Computed values

crystal	space group	case	theory	result	lab value
TaNb3O8	C2/m	-2% uniaxial strain along [100]	PBE	lattice constant a 9.738 Å; lattice constant b 5.852 Å; lattice constant c 5.024 Å; density 6.817 g/cm³; mean distance to the nearest neighbour 2.024 Å; shortest distance from O to its first shell of neighbours 2.014 Å	-
Sc₂AlN₃	Immm	-	PBEsol	lattice constant a 3.061 Å; lattice constant b 4.419 Å; lattice constant c 9.157 Å; density 4.261 g/cm³; mean distance to the nearest neighbour 2.126 Å; shortest distance from Sc to its first shell of neighbours 2.160 Å	-
ordered Zr₀.₂₅Ti₀.₇₅S₂	C222	-0.5% biaxial strain in the (001) plane	r2SCAN	lattice constant a 6.885 Å; lattice constant b 10.50 Å; lattice constant c 6.952 Å; density 3.247 g/cm³; mean distance to the nearest neighbour 2.413 Å; shortest distance from Zr to its first shell of neighbours 2.514 Å	-
ordered Ge₁.₅Sn₁.₅N₄	P6̄	+2.4% biaxial strain in the (0001) plane	PBE	lattice constant a 8.716 Å; lattice constant c 3.252 Å; density 5.325 g/cm³; mean distance to the nearest neighbour 1.930 Å; shortest distance from Ge to its first shell of neighbours 1.872 Å; longest distance from Ge to its first shell of neighbours 1.915 Å	-
4H-SiC	-	-1.5% biaxial strain in the (0001) plane	PBE	lattice constant a 3.047 Å; lattice constant c 10.16 Å; density 3.260 g/cm³; mean distance to the nearest neighbour 1.873 Å; shortest distance from C to its first shell of neighbours 1.872 Å; longest distance from C to its first shell of neighbours 1.900 Å	unstrained SiC (4-layer polytype, P63mc): density = 3.18 g/cm³ (ceramic, sintered, mixed 4H/6H, powder with 0.38 wt% O); unstrained SiC (4H, P63mc): a = 3.073, c = 10.053 Å (300 K, X-ray diffraction)
Sr2HfRuO6	I4/m	-	PBE	lattice constant a 5.685 Å; lattice constant c 8.131 Å; density 6.960 g/cm³; mean distance to the nearest neighbour 2.138 Å	-
ScIn₃O₆	P3̄m1	-0.8% uniaxial strain along [11-20]	PBE	lattice constant a 3.549 Å; lattice constant c 12.57 Å; density 5.915 g/cm³; mean distance to the nearest neighbour 2.141 Å; shortest distance from O to its first shell of neighbours 2.043 Å; longest distance from O to its first shell of neighbours 2.290 Å	-
Fe7Pt8Ni	Cmmm	-	PBEsol	lattice constant a 10.75 Å; lattice constant b 14.80 Å; lattice constant c 2.683 Å; density 15.65 g/cm³; mean distance to the nearest neighbour 2.646 Å	-
V₂Sn₂S₇Se	P3m1	-	PBE+D3(BJ)	lattice constant a 3.496 Å; lattice constant c 22.58 Å; density 4.464 g/cm³; mean distance to the nearest neighbour 2.479 Å	-
MnSnBi	Fmmm	-0.75% biaxial strain in the (010) plane	PBE	lattice constant a 5.577 Å; lattice constant b 9.858 Å; lattice constant c 9.803 Å; density 9.432 g/cm³; mean distance to the nearest neighbour 2.896 Å; shortest distance from Mn to its first shell of neighbours 2.788 Å	-
AgSnF₆	P1̄	-	PBEsol	lattice constant a 5.215 Å; lattice constant b 5.299 Å; lattice constant c 5.678 Å; density 4.707 g/cm³; mean distance to the nearest neighbour 2.002 Å	a = 5.204, b = 5.253, c = 5.632 Å (powder, on the paper's own axes)
Ta₃TiC₄	Pm3̄m	-	PBE	lattice constant a 4.447 Å; density 12.06 g/cm³; mean distance to the nearest neighbour 2.224 Å	-
Ti₄Ni₄GeSi₃	Pm	-	PBEsol	lattice constant a 6.115 Å; lattice constant b 3.643 Å; lattice constant c 6.985 Å; density 6.222 g/cm³; mean distance to the nearest neighbour 2.385 Å; β of the conventional cell 90.26 °	-
MnFeCo₃Ni₃	P4mm	+1% uniaxial strain along [110]	PBEsol	lattice constant a 3.503 Å; lattice constant c 6.917 Å; density 9.073 g/cm³; mean distance to the nearest neighbour 2.446 Å; shortest distance from Ni to its first shell of neighbours 2.450 Å; longest distance from Ni to its first shell of neighbours 2.488 Å	-
Pt₃Se₄S₂	R3	-1% biaxial strain in the (0001) plane	PBE+D3(BJ)	lattice constant a 6.357 Å; lattice constant c 14.57 Å; density 9.434 g/cm³; mean distance to the nearest neighbour 2.455 Å; shortest distance from Pt to its first shell of neighbours 2.418 Å; longest distance from Pt to its first shell of neighbours 2.518 Å	-
ordered ZnS₀.₅Se₀.₅	P4̄m2	-	PBEsol	lattice constant a 3.889 Å; lattice constant c 5.499 Å; density 4.828 g/cm³; mean distance to the nearest neighbour 2.361 Å	-